First-principles data

HSE06+D3 run on C12As4N12BrF31 (space group P1, #1) finished: average volume per atom = 14 Å³ per atom
optB86b-vdW run on BaBiSe2F (space group P4/nmm, #129) finished: average volume per atom = 27 Å³ per atom
r²SCAN run on KTlAl2As4S10 (space group P1) finished: average volume per atom = 26 Å³ per atom
r²SCAN run on Cs3Ir6Ge5Si (space group Imm2, #44) finished: average volume per atom = 25 Å³ per atom
r²SCAN+rVV10 run on RbSrMg2Sn2 (space group P4/nmm) finished: average volume per atom = 32 Å³ per atom
r²SCAN run on Zr5CuZn3 (space group I4mm) finished: average volume per atom = 19 Å³ per atom
r²SCAN run on Ca2NiSi3 (space group C222_1, #20) finished: average volume per atom = 19 Å³ per atom
r²SCAN run on MnCoB8 (space group P2/m, #10) finished: average volume per atom = 7 Å³ per atom
r²SCAN+rVV10 run on CaHgCdF6 (space group P-6) finished: average volume per atom = 12 Å³ per atom
r²SCAN+U run on K3VO4 (space group P2_13, #198) finished: average volume per atom = 18 Å³ per atom [lab value: K3VO4 (I-42m): volume = 17.82 Å³/atom (diffraction)]
r²SCAN run on Sr4Ni3O10 (space group P2_1/c, #14) finished: average volume per atom = 12 Å³ per atom
r²SCAN run on SrLaCuZnSi2 (space group P3m1, #156) finished: average volume per atom = 23 Å³ per atom
r²SCAN run on LiTi2Ta2N5 (space group R-3m, #166) finished: average volume per atom = 10 Å³ per atom
r²SCAN run on K4CuCl5 (space group Cmcm, #63) finished: average volume per atom = 29 Å³ per atom
r²SCAN+rVV10 run on Ni4IrCu9Ga2 (space group Cmmm, #65) finished: average volume per atom = 12 Å³ per atom
r²SCAN run on InGaN2 (space group P3m1, #156) finished: average volume per atom = 13 Å³ per atom
r²SCAN+rVV10 run on PbSnNb2S4 (space group P3m1, #156) finished: average volume per atom = 21 Å³ per atom
r²SCAN run on ZrFeCo (space group Imma, #74) finished: average volume per atom = 14 Å³ per atom
r²SCAN run on Nd3MgAlS7 (space group P63) finished: average volume per atom = 22 Å³ per atom
r²SCAN run on Hf2ZrC2N (space group P4/nmm, #129) finished: average volume per atom = 12 Å³ per atom
PBEsol run on TaNbAu (space group P4/nmm) finished: average volume per atom = 17 Å³ per atom
r²SCAN+rVV10 run on SnSe2 (space group Fd-3m, #227) finished: average volume per atom = 27 Å³ per atom [lab value: SnSe2 (P-3m1): volume = 25.74 Å³/atom (diffraction)]
r²SCAN run on ZrGa2Ge (space group Cmcm, #63) finished: average volume per atom = 18 Å³ per atom
r²SCAN+rVV10 run on MgSc2Te4 (space group Pnma) finished: average volume per atom = 31 Å³ per atom
r²SCAN run on V2FePd3 (space group P4/mmm), no spin finished: average volume per atom = 13 Å³ per atom
HSE06 run on Sr3Ge2Te6 (space group R-3c) finished: average volume per atom = 37 Å³ per atom
r²SCAN run on Hf4C3N (space group Pm-3m, #221) finished: average volume per atom = 12 Å³ per atom
rev-vdW-DF2 run on BiTcO5 (space group P-1, #2) finished: average volume per atom = 16 Å³ per atom
HSE06 run on AgZn2RhO4 (space group P-3m1, #164) finished: average volume per atom = 12 Å³ per atom
r²SCAN run on Cu2SnS3 (space group Cc) finished: average volume per atom = 20 Å³ per atom [lab value: volume = 20.06 Å³/atom (293 K, diffraction)]
r²SCAN run on CsAgZrSe2S (space group Cmcm, #63) finished: average volume per atom = 27 Å³ per atom
r²SCAN run on La6MoSb2 (space group P-62m, #189) finished: average volume per atom = 32 Å³ per atom